Simulation summary

formula  symmetry  system  experimental value  functional  remark  result
Ca2Zn2Al  Immm, no. 71  -  -  PET-MAD-S 1.6 (machine-learned potential)  -  lowest ω_opt(Γ) (< 0 if imaginary) 102.4 cm^-1
Mg2PtZn  Fm-3m  -  -  HSE12s  -  theoretical bandgap energy 0.00 eV
Ga2Al4P3Bi3  P-4m2, no. 115  -  -  PET-MAD-S 1.6+D3(BJ) (machine-learned potential)  -  cell volume per atom 25.4 Å³/atom
Mg2WAu3  P4/mmm, no. 123  -  -  DFT-PBEsol  without LO-TO splitting  highest-frequency Γ mode without LO–TO splitting 259 cm^-1
Ta2MoPd  Fm-3m, no. 225  -  -  PET-OMat-S (machine-learned potential)  -  bulk elastic modulus 207 GPa
Sr2CaF6  Immm  -  -  r2SCAN+D3(BJ)-ATM  -  conduction-band effective mass 0.54 m_e
LaMgAg2In2  P-3m1, no. 164  -  -  r2SCAN+SOC  -  E_form -0.37 eV/atom
Ag2Ga2Te3S  C2, no. 5  -  -  DFT (LDA)  -  theoretical bandgap energy 0.25 eV
NaPtPS4  I4/mcm, no. 140  -  -  DFT-PBEsol  -  average ε∞ 5.620; polarization-averaged long-wavelength refractive index 2.371
RbGaC2O6  R-3, no. 148  -  -  SevenNet-0 (machine-learned potential)  -  bulk elastic modulus 45 GPa
CsRbTl2Hg2S4  P2, no. 3  -  -  PET-OMAD-S (machine-learned potential)  -  bulk elastic modulus 11 GPa
Pb5Se4Te  R-3m, no. 166  8 GPa  -  LDA (VWN)  doubtful: the gap is so narrow that the bands may be crossed or inverted  theoretical bandgap energy 0.02 eV
PdTe5  P2/m  +5.4% shear strain between [100] and [010]  -  DFT (r2SCAN)  -  lowest ω_opt(Γ) (< 0 if imaginary) 46.34 cm^-1
Ba4SrN2S2  C2/m, no. 12  -  -  DFT-PBEsol  -  polycrystalline shear wave velocity 1.815 km s⁻¹; Debye temperature ΘD from the average sound velocity 199.7 K
Mg4InSn  P4/mmm  -  -  r2SCAN+SOC  -  N(E) within ~0.2 eV of EF 0.296 states/eV per atom
Sn8S3Se4Te  R3m  -  -  hybrid DFT (HSE06)  -  theoretical minimum vertical band gap 0.364 eV
VSnO2  R-3m  -  -  SevenNet-l3i5 (machine-learned potential)  -  G_VRH 18.82 GPa; VRH Young's modulus 52.48 GPa; elastic stiffness constant C11 114.8 GPa; elastic stiffness constant C12 101.0 GPa; elastic stiffness constant C13 10.69 GPa; elastic stiffness constant C33 276.2 GPa
NaTl2TaO4  Cm, no. 8  -  -  N12  -  directionally averaged hole effective mass (harmonic mean) 1.415 m_e
InAl2N3  P-3m1, no. 164  3 GPa  -  DFT (r2SCAN)  -  volume strain εV -1.210 %
2H-TaS2  P6_3/mmc, no. 194  under uniaxial strain of -1.5% in the [1-100] direction  -  rVV10  -  theoretical bandgap energy 0.00 eV
SrHgIn2Ge  I4mm, no. 107  (110) biaxial strain, ε = -0.8%  -  DFT-PBEsol  -  elastic strain energy 0.499 meV per atom; ⟨σ∥⟩ (tension positive) -0.445 GPa
Rb2MoCl4Br2  I4/mmm, no. 139  -  -  BEEF-vdW  -  E_form -1.51 eV/atom
Mg2Cd3S5  R3m, no. 160  2 GPa  -  rev-vdW-DF2  -  cell volume per atom 23.6 Å³/atom
Li2HgSiSe4  I-42m, no. 121  -  -  DFT (r2SCAN)  -  theoretical bandgap energy 1.60 eV
TiNbC  Cm, no. 8  -  -  SevenNet-0 (machine-learned potential)  doubtful: the cell is unstable against strain in DFT  bulk elastic modulus 170 GPa
Ru3Ni2Al5  P2/m, no. 10  -  -  DFT-PBEsol  -  cell volume per atom 12.6 Å³/atom
SiP  R3m, no. 160  -  SiP (Cmc21): volume = 20.64 Å³/atom (293 K, diffraction)  r2SCAN+rVV10  -  cell volume per atom 20.5 Å³/atom
CdYAl4  Immm  -  -  HSEsol+SOC  -  N(E) within ~0.2 eV of EF 0.259 states/eV per atom
SrZrCu2Zn2  P-3m1, no. 164  fixed SrZrPt2Zn2 cell  -  DFT (LDA)  -  N(E) within ~0.2 eV of EF 0.654 states/eV per atom
MgSnTe2  R-3m, no. 166  -  -  DFT-PBEsol  -  E_form -0.53 eV/atom
LaYInCd  F-43m, no. 216  -  -  hybrid DFT (HSE06)  -  N(E) within ~0.2 eV of EF 0.623 states/eV per atom; average vF 3.945 10⁵ m/s; G_VRH 30.10 GPa; VRH Young's modulus 76.25 GPa; elastic stiffness constant C11 74.49 GPa; elastic stiffness constant C12 44.39 GPa
CoNi3Cu2  P2/m, no. 10  -  -  DFT-PBEsol  -  E_form 0.05 eV/atom